MACE-MPA-0 (machine-learned potential) gives rhombohedral ordered Sc0.5In0.5N in R-3m, #166 a formation energy of -0.82 eV/atom. LDA predicts that hexagonal TiSSe in P6_3mc, #186 (remark: doubtful: it includes the strain energy of another functional's geometry) has a formation energy of -1.30 eV/atom. SevenNet-0 (machine-learned potential) predicts that trigonal ordered Sn0.2Si0.3Ge0.5 in P3m1, #156 has a formation energy of 0.05 eV/atom. PBEsol gives orthorhombic FeTeS in Pmn2_1, #31 a formation energy of -0.40 eV/atom. PBE+D3(BJ) predicts that ScSbSe2Te in R3m has a formation energy of -0.81 eV/atom. PET-OMat-S (machine-learned potential) gives monoclinic ordered Ta2Mo0.5W0.5CN2 in Cm, #8 a formation energy of -0.85 eV/atom. r2SCAN+rVV10 gives CdI2-type MgCl2 (remark: doubtful: it includes the strain energy of another functional's geometry) a formation energy of -2.21 eV/atom. Measurements on MgCl2 (R-3m) find a formation enthalpy of -641.7 kJ/mol (298 K, reviewed thermochemical data). SevenNet-0 (machine-learned potential) gives antifluorite Mg2Pb a formation energy of -0.05 eV/atom. In the lab, Mg2Pb (Fm-3m) shows a formation enthalpy of -52.72 kJ/mol, or -0.1821 eV/atom (antifluorite, 300 K). rev-vdW-DF2 predicts that rhombohedral yttrium chloride (YCl) in R-3m, #166 has a formation energy of -1.60 eV/atom. PBE predicts that hexagonal ZrMoCS in P-6m2, #187 (remark: doubtful: it includes the strain energy of another functional's geometry) has a formation energy of -0.83 eV/atom. PET-OMAD-S+D3(BJ) (machine-learned potential) predicts that rhombohedral AsPI6 in R3, #146 has a formation energy of -0.52 eV/atom. LAK predicts that orthorhombic ordered GeSe0.75Te0.25 in Cmc2_1, #36 (remark: doubtful: it includes the strain energy of another functional's geometry) has a formation energy of -0.04 eV/atom. PBE predicts that a nanosheet of tetragonal iron selenide (FeSe) in P4/nmm, #129 (1 layer) (remark: doubtful: it includes the strain energy of another functional's geometry) has a formation energy of -0.25 eV/atom. LDA predicts that tetragonal ordered SrHf0.75Zr0.25O3 in P4/m, #83 (remark: doubtful: it includes the strain energy of another functional's geometry) has a formation energy of -3.71 eV/atom. PET-OMAD-S (machine-learned potential) gives cubic Sn4GeC3 in P-43m, #215 a formation energy of 0.76 eV/atom. r²SCAN gives tetragonal Nb-W-Al compound NbWAl6 in P4/mmm, #123 a formation energy of -0.31 eV/atom. PET-OMat-S+D3(BJ) (machine-learned potential) gives a nanosheet of monoclinic silver gallium bromide (AgGaBr4) in C2/m, #12 (1 layer) a formation energy of -0.77 eV/atom. r²SCAN predicts that orthorhombic molybdenum tungsten oxide (MoW2O9) in Cmmm, #65 has a formation energy of -2.16 eV/atom. WC gives ScInO3 in R-3 (remark: doubtful: it includes the strain energy of another functional's geometry) a formation energy of -2.61 eV/atom. PBE+D3(BJ) predicts that rhombohedral GeCrTe3 in R-3, #148 has a formation energy of -0.18 eV/atom. AM05 gives cubic ordered Cs0.5Rb0.5CdBr3 in Fm-3m, #225 a formation energy of -1.35 eV/atom. LDA gives NiCuAl in F-43m (remark: doubtful: it includes the strain energy of another functional's geometry) a formation energy of -0.03 eV/atom. MACE-MPA-0 (machine-learned potential) gives monoclinic ordered Al0.75Ga0.25P0.25As0.5Sb0.25 in Cm, #8 a formation energy of -0.38 eV/atom. PBE predicts that trigonal tantalum niobium nitride (TaNbN) in P31m, #157 (remark: doubtful: it includes the strain energy of another functional's geometry) has a formation energy of -0.94 eV/atom. LDA predicts that InAlSeTe in Pm (remark: doubtful: it includes the strain energy of another functional's geometry) has a formation energy of -0.43 eV/atom. r2SCAN+D3(BJ)-ATM gives 2H-GaCuO2 a formation energy of -1.52 eV/atom. SCAN gives Pb3ZrSn2O9 in Amm2 (remark: doubtful: it includes the strain energy of another functional's geometry) a formation energy of -2.02 eV/atom. PBEsol gives antiperovskite Ca3PbO a formation energy of -1.64 eV/atom. PBE predicts that orthorhombic cobalt nickel silicide (CoNiSi2) in Pmn2_1, #31 has a formation energy of -0.53 eV/atom. PET-OMat-S (machine-learned potential) predicts that orthorhombic ordered In0.125Ga0.625Al0.25P0.75Sb0.25 in Fmm2, #42 has a formation energy of -0.33 eV/atom. PBEsol gives SnGe3O8 in C2/m (remark: doubtful: it includes the strain energy of another functional's geometry) a formation energy of -1.73 eV/atom. PBEsol gives tetragonal ordered Hf0.5Zr0.5O2 in I4_1/a, #88 a formation energy of -3.57 eV/atom.